Calculated properties

According to r2SCAN+U, Fe2(SeO4)3 (iron(III) selenate) [R-3] has a net spin moment of 0.00 μB/atom.

According to DFT-LDA, CeNiGe3 [I4mm] has a ρ of 8.02 g/cm³ and a density of states at the Fermi energy of 1.62 per eV per atom.

According to r2SCAN+U+rVV10, the (100) surface of CuReO4 [I-4] has an ionization potential of 7.15 eV.

According to HSE, BiMg2InO6 [R3] has a net spin moment of 0.00 μB/atom.

According to r2SCAN+rVV10, BaThO3 (barium thorate) [Pnma] has a ρ of 7.66 g/cm³, a ΔE vs. competing phases of 16 meV/atom and a cohesive energy per atom of 7.10 eV/atom. Experiment gives BaThO3 (phase not stated) a density of 7.66 g/cm³ (given as specific gravity).

According to HSEsol, diaspore-type gallium oxyhydroxide has a calculated smallest valence-to-conduction band separation at the same k-point of 5.65 eV, a bandgap calculated with spin–orbit coupling (SOC) of 5.65 eV, a ρ of 5.35 g/cm³ and a ΔE vs. competing phases of -17 meV/atom. In experiments on it, the density is 5.23 g/cm³ (orthorhombic, 298 K). In experiments on GaO(OH) (Pnma), the band gap is 4.9 eV (nanostructure, UV-vis absorption). In experiments on GaO(OH) (α, orthorhombic, Pnma), the optical gap is 5.27 eV (direct allowed, sol-gel film on quartz annealed at 300 C, UV-VIS absorption).

At the r2SCAN+rVV10 level, the (01-11) surface of TbYSb2 [P-3m1] shows a surface energy γ of 1.14 J/m².

According to r²SCAN, Zr4SiCN4 [R3m] has an atomic volume of 11.8 Å³/atom.

According to r²SCAN, Ni2GaGe2 [P-3m1] has a ρ of 7.83 g/cm³, a ΔE vs. competing phases of 148 meV/atom, a cohesive energy per atom of 4.10 eV/atom and a density of states at the Fermi energy of 0.57 per eV per atom.

At the r²SCAN level, La2TbAu2As4 [C2/m] shows a formation energy from the elements of -1.20 eV/atom.

At the r²SCAN level, La10Si8O3 [P6/mmm] shows a formation energy from the elements of -1.49 eV/atom.

At the r2SCAN+rVV10 level, GaAl3Te6 [P1] shows a formation energy from the elements of -0.48 eV/atom.

According to r²SCAN, the (01-15) surface of SrHf2ZrN4 [R-3m] has an E_vac − EF of 2.90 eV.

According to r²SCAN, LiPa3O8 [I4/mmm] has a formation energy from the elements of -3.70 eV/atom.

According to r²SCAN, the (100) surface of NiIrAsSe3 [Pc] (remark: may be polar) has a surface energy γ of 0.77 J/m².

At the r2SCAN (on a learned potential's structures, which DFT didn't relax again where its forces were small, with any size correction from that potential's own relaxations) level, Gd2Ge2O7 (gadolinium pyrogermanate) [P41212] (ion: Cu, by: interstitial, directions: 1) shows an interstitial Cu migration barrier along the lowest-energy path of 1.22 eV.

At the the study of doping limits (r2SCAN+rVV10, against HSE06's band edges) level, ZnGaAlTeSe3 [P1] shows a p-type dopability limit above the valence band edge of 0.69 eV, an n-type dopability limit below the conduction-band minimum (CBM) of 0.72 eV and a doping limit (lesser of n-type and p-type) of 0.69 eV.

According to r2SCAN+D4, CuGa2O3(OH) [P21/c] has a ρ of 5.72 g/cm³ and a ΔE vs. competing phases of 18 meV/atom.

At the r²SCAN level, the (130) surface of Ti3BO [Pmn21] shows a surface energy γ of 2.62 J/m².

According to RPBE, the (001) surface of Ag3Sb [Pmmn] (slab: large) has a ΔE_S (RPBE) of 0.06 eV.

According to r²SCAN, KCdZn2(BO3)2F [P-31c] has a ρ of 4.21 g/cm³, a ΔE vs. competing phases of -15 meV/atom and a cohesive energy per atom of 4.90 eV/atom.

At the r2SCAN+rVV10 level, RbAg2TaSe4 [I222] shows an atomic volume of 28.4 Å³/atom.

According to r²SCAN, the neutral V_Cu defect in NaCaCuSi [Pmn21] (μ_Cu at the Cu-rich limit) has a formation enthalpy of 0.96 eV.

At the r²SCAN level, Ni13Pd2Al4Si [P4/m] shows a G-modulus of 94 GPa and an E of 244 GPa.